Compound	Symmetry	Method	Mean atomic volume [A^3/atom]	experiment
Fe2V(PO4)3	C2/c	r²SCAN+U	11.9	-
Ba6Sb2AsSe	P21/c	r²SCAN+rVV10	43.0	-
ZrNb2Ir	F-43m	r2SCAN	17.5	-
CaY2	I4/mmm	r2SCAN	36.2	-
YZnAl3	I4mm	r2SCAN	18.8	-
WF6	Pnma	r²SCAN+rVV10	13.5	volume 14.36 Å³/atom (diffraction)
La2Y3ScTe6	C2/m	r²SCAN+rVV10	29.9	-
C12H36I4O6S6Zn	R-3	r²SCAN+rVV10	11.5	-
Mn3Al4Si2	C2	r2SCAN	12.9	-
Nb2Fe3Ir	P63/mmc	r2SCAN	14.3	-
SrMg2Sn4	C2/c	r2SCAN	27.5	-
Ca3NiIn3Ge2	P-62m	r2SCAN	22.4	-
TbNiGe2	Cmcm	r2SCAN	17.6	volume 17.06 Å³/atom (diffraction)
LaMgNiCd	Cmc21	r2SCAN	21.8	-
K3TlTe2	Ibam	r²SCAN+rVV10	39.1	-
SrSbO2I	Cmcm	r2SCAN	22.4	-
La3In2Ga2	C2/m	r2SCAN	28.9	-
BaRhPdIn2	P4/nmm	r2SCAN	24.2	-
AgIn4Sn	Fddd	r2SCAN	25.0	-
Y2Ru2Al	Immm	r2SCAN	20.0	-
Ce2N2Te	I4/mmm	r2SCAN	20.4	-
C14H19NO4	P-1	r²SCAN+rVV10	8.3	-
TlCu5V3O13	P-1	r2SCAN	12.1	volume 12.24 Å³/atom (diffraction)
Nb4SbS8	P63/mmc	r2SCAN	20.8	-
ordered Hf2.5Zr2.5Ga3	Amm2	r2SCAN	20.0	-
CH3Cl3Te	P21/c	r²SCAN+rVV10	18.4	volume 18.84 Å³/atom (diffraction)
Ba7Pd2Ag2	Imm2	r2SCAN	40.0	-
Sr3Rh3Zn	Cmcm	r2SCAN	23.6	-
Li2CeMgSe4	P2/m	r2SCAN	22.3	-
Ru2OBr8	C2/m	r²SCAN+rVV10	27.0	-
InPuVCl6	P-31c	r²SCAN+U+rVV10	29.6	-
9R Na	-	r2SCAN	37.8	Na (Im-3m): volume 37.71 Å³/atom (5 K, diffraction)